Compound, Symmetry, System, Functional, Result, measured
HfCuSbO, P4/nmm, -, HSE, average volume per atom 16.1 Å^3/atom, -
BOF (boron oxyfluoride), Amm2, -, HSE, calculated band gap Eg 8.87 eV, -
KMnMoF6, F-43m, -, GGA-PBE, calculated smallest direct gap 2.11 eV, -
Cs6HgBiF2, Fm-3m, -, r²SCAN, B0 14 GPa, -
defect chalcopyrite cobalt thiogallate, -, -, r²SCAN, calculated smallest direct gap 1.76 eV, -
HfAuAl, P-6m2, -, r²SCAN, crystallographic density Dx 12.22 g/cc; E_coh per atom 5.05 eV atom⁻¹; total density of states (TDOS) at EF 0.24 per eV per atom, -
ScAu2GaSi, I4mm, -, r²SCAN, crystallographic density Dx 9.87 g/cc; energy relative to competing phases 141 meV/atom; E_coh per atom 4.11 eV atom⁻¹; total density of states (TDOS) at EF 0.32 per eV per atom, -
SrCuGe3, I4mm, -, r²SCAN, crystallographic density Dx 6.15 g/cc; energy relative to competing phases 34 meV/atom; E_coh per atom 3.80 eV atom⁻¹; total density of states (TDOS) at EF 0.20 per eV per atom, -
MgZnSi2P4, P2221, -, r²SCAN, E_f -0.45 eV atom⁻¹, -
MnNb2O6 (manganese niobate), P4_2/mnm, -, r²SCAN, crystallographic density Dx 5.31 g/cc; E_coh per atom 6.40 eV atom⁻¹, "MnNb2O6 (columbite, Pbcn): density = 5.26 g/cm³ (pycnometry)"
HfGa4, P4/nmm, -, GGA-PBE, crystallographic density Dx 8.54 g/cc; E_coh per atom 3.67 eV atom⁻¹; total density of states (TDOS) at EF 0.32 per eV per atom, -
HfPtSi, P-62m, -, r²SCAN, average volume per atom 16.1 Å^3/atom, HfPtSi (Pnma): volume = 15.91 Å³/atom (diffraction)
Cs2AgIrO5, Fmm2, -, r²SCAN, average volume per atom 20.4 Å^3/atom, -
PdBrCl, Pc, -, r2SCAN+rVV10, crystallographic density Dx 5.24 g/cc; energy relative to competing phases 9 meV/atom; E_coh per atom 2.96 eV atom⁻¹, -
FeRuF6, P321, -, r2SCAN+rVV10, crystallographic density Dx 4.75 g/cc; energy relative to competing phases 51 meV/atom; E_coh per atom 4.32 eV atom⁻¹, -
Zr4CdAl2, Cmmm, -, r²SCAN, E_f -0.38 eV atom⁻¹, -
Pb2WO5, C2/m, -, r²SCAN, E_f -1.87 eV atom⁻¹, -
LiBr·H2O, Cmcm, -, r2SCAN+rVV10, magnetic moment per atom 0.00 μ_B/atom, -
LuOCl (lutetium oxychloride), R-3m, -, HSE, calculated band gap Eg 6.14 eV, -
TlY2Cl7, Cm, -, HSE, calculated smallest direct gap 5.35 eV; crystallographic density Dx 3.45 g/cc; energy relative to competing phases 42 meV/atom, "TlY2Cl7 (phase not stated): density = 3.77 g/cm³ (single crystal, 5% Ce-doped)"
natrochalcite-type NaCo2Mo2O10H3, -, -, r2SCAN+U, site magnetic moment (max.) 2.62 μ_B; saturation magnetic polarisation Js 0.00 T; ferromagnetic stabilization energy relative to the lowest competing magnetic order -3 meV per magnetic atom, -
Pm2Zn6Si3, P-62m, -, r²SCAN, crystallographic density Dx 6.52 g/cc; energy relative to competing phases -25 meV/atom; total density of states (TDOS) at EF 0.13 per eV per atom, -
Ba5GeO3, C2/c, spin polarisation off, r²SCAN, crystallographic density Dx 5.11 g/cc; E_coh per atom 4.48 eV atom⁻¹, -
SbBrCl2F6, P-1, -, r2SCAN+D4, crystallographic density Dx 3.42 g/cc; energy relative to competing phases 8 meV/atom, -